Calculated properties

ZrGeTiSiSe8 in I-4m2, at 10 GPa
functional: GGA-PBEsol
a-axis length: 8.225 Å
c lattice constant: 7.922 Å
ρ_calc: 5.401 g/cm3
average nearest-neighbor distance: 2.300 Å
average distance from the Se site to its first coordination shell: 2.245 Å

Ag3Cu3Sn2 in Pmm2
functional: GGA-PBEsol
a-axis length: 4.485 Å
b-axis lattice constant: 5.804 Å
c lattice constant: 4.958 Å
ρ_calc: 9.669 g/cm3
average nearest-neighbor distance: 2.730 Å
minimum distance from Ag to its nearest neighbors: 2.720 Å

CdZn3S2Te2 in Cmm2, chemically ordered, P2
functional: GGA-PBEsol
a-axis length: 8.307 Å
b-axis lattice constant: 8.219 Å
c lattice constant: 5.799 Å
ρ_calc: 5.266 g/cm3
average nearest-neighbor distance: 2.453 Å

TiVP4O14 in P1, -2% biaxial strain in the (001) plane
functional: GGA-PBE
a-axis length: 4.792 Å
b-axis lattice constant: 6.817 Å
c lattice constant: 8.302 Å
ρ_calc: 2.831 g/cm3
average nearest-neighbor distance: 1.573 Å
minimum distance from O to its nearest neighbors: 1.519 Å

zircon-type EuVO4
functional: GGA-PBEsol
a-axis length: 7.237 Å
c lattice constant: 6.331 Å
ρ_calc: 5.347 g/cm3
average nearest-neighbor distance: 1.818 Å
experimental value: a = 7.241, c = 6.368 Å (zircon, 300 K, powder XRD)

Ba2ZrTiO6 in P4/mmm, started as P4/mmm
functional: GGA-PBE
a-axis length: 5.821 Å
c lattice constant: 4.150 Å
ρ_calc: 6.021 g/cm3
average nearest-neighbor distance: 2.204 Å
minimum distance from Ti to any other atom: 1.998 Å

Cd6S3Se2Te in P4/mmm, at 8 GPa
functional: GGA-PBE
a-axis length: 3.902 Å
c lattice constant: 16.52 Å
ρ_calc: 6.970 g/cm3
average nearest-neighbor distance: 2.709 Å
minimum distance from S to its nearest neighbors: 2.715 Å
first-shell S bond distance (max.): 2.825 Å

α2-Ti3Ga, -1.5% equibiaxial strain in (0001)
functional: GGA-PBEsol
a-axis length: 5.536 Å
c lattice constant: 4.634 Å
ρ_calc: 5.761 g/cm3
average nearest-neighbor distance: 2.724 Å
minimum distance from Ga to its nearest neighbors: 2.768 Å
first-shell Ga bond distance (max.): 2.796 Å
experimental value: unstrained Ti3Ga (Ni3Sn type, P63/mmc): a = 5.75 Å